DFT results

Crystal & Space group & Case & Functional & Remark & Result & experiment \\
\hline
LiBa$_{2}$BrO$_{6}$ & Fm$\bar{3}$m & - & hybrid DFT (HSE06) & - & calculated minimum vertical gap between the valence and conduction bands 2.52 eV & - \\
CoZrRuO$_{6}$ & P2$_{1}$/c & - & r2SCAN+U & - & volumetric mass density 6.25 g cm⁻³; energy above the lowest-energy combination of other phases 62 meV/atom & - \\
AgCuTh$_{2}$N$_{2}$Te$_{2}$ & P$\bar{4}$m2 & - & hybrid DFT (HSE06) & - & calculated minimum vertical gap between the valence and conduction bands 2.23 eV & - \\
Ru$_{2}$Ag$_{3}$As$_{5}$ & Cm & - & r2SCAN+rVV10 & - & volumetric mass density 8.64 g cm⁻³; energy above the lowest-energy combination of other phases 59 meV/atom; energy of cohesion 4.04 eV per atom; total density of states (TDOS) at E$_{F}$ 0.16 per eV per atom & - \\
Sr$_{2}$Al$_{2}$Se$_{5}$ & C2/c & - & DFT (r2SCAN) & - & calculated minimum vertical gap between the valence and conduction bands 3.16 eV & - \\
Te$_{2}$O$_{4}$I & P$\bar{1}$ & - & G0W0 with the Bethe-Salpeter equation (from r2SCAN) & - & lowest direct exciton energy (G0W0+BSE) 2.70 eV & - \\
NbIn$_{2}$Sn & P$\bar{1}$ & no spin & DFT (r2SCAN) & - & E$_{form}$ 0.0 eV per atom & - \\
CuSiO3 & Pbam & - & r2SCAN+U & - & mean atomic volume 11 Å3/atom & CuSiO3 (R-3): volume 15.50 Å³/atom (diffraction) \\
MgV$_{2}$O$_{6}$ & Cmce & - & r2SCAN+rVV10 & - & mean atomic volume 13 Å3/atom & MgV2O6 (C2/m): volume 11.28 Å³/atom (diffraction) \\
SrCa$_{4}$Si$_{2}$ & I$\bar{4}$m2 & - & DFT (r2SCAN) & the magnetic order is undecided & maximum magnetic moment on an individual atom 0.12 μB; magnetization 0.01 T; abs(P(E$_{F}$)) 6 % & - \\
FeRu5Al4 & P4/mmm & - & DFT (r2SCAN) & - & bulk modulus K 224 GPa & - \\
BaGeP$_{3}$ & Cmcm & - & DFT (r2SCAN) & - & mean atomic volume 26 Å3/atom & - \\